First-principles data

GGA-PBEsol predicts that trigonal PbSb₂O₆ (space group P-31m) (+0.75% uniaxial strain along [1-100]) has a V/N of 14.7 Å³ per atom. Experimentally, unstrained PbSb2O6 (P-31m) has a volume of 14.54 Å³/atom (diffraction).

HSE gives tetragonal Th₂CrSnN₂As₂ (space group P-4m2) a computed E_g of 0.00 eV.

GGA-PBEsol predicts that EuHg (space group Pm-3m) (started as CsCl type) has a cell length a of 3.797 Å, a ρ of 10.69 g/cm3, an average distance from each atom to its closest neighbor of 3.288 Å and a minimum distance from Hg to any other atom of 3.288 Å. Experiment gives it a = 3.88 Å (diffraction).

TPSS predicts that trigonal yttrium zinc oxide YZn₂O₆ (space group P-31m) (remark: doubtful: it includes the strain energy of another functional's geometry) has a formation energy per atom of -0.98 eV per atom.

PBEsol+DMFT predicts that tetragonal intermetallic Mn₄Pt₅Ni (space group P4/mmm) (at 1.5 GPa) has a computed E_g of 0.00 eV.

GGA-PBEsol predicts that CrCu3 (space group Pm-3m) (on the lattice of CrIr3) has a bulk elastic modulus of 86 GPa.

r²SCAN gives cubic gallium antimonide GaSb (space group Pa-3) (-0.8% biaxial strain in the (111) plane) a V/N of 26.2 Å³ per atom.

r²SCAN predicts that trigonal calcium lead niobium oxide CaPb₂Nb₃O₉ (space group P-3m1) has an electronic density of states near the Fermi level (within about 0.4 eV) of 0.343 states/eV per atom.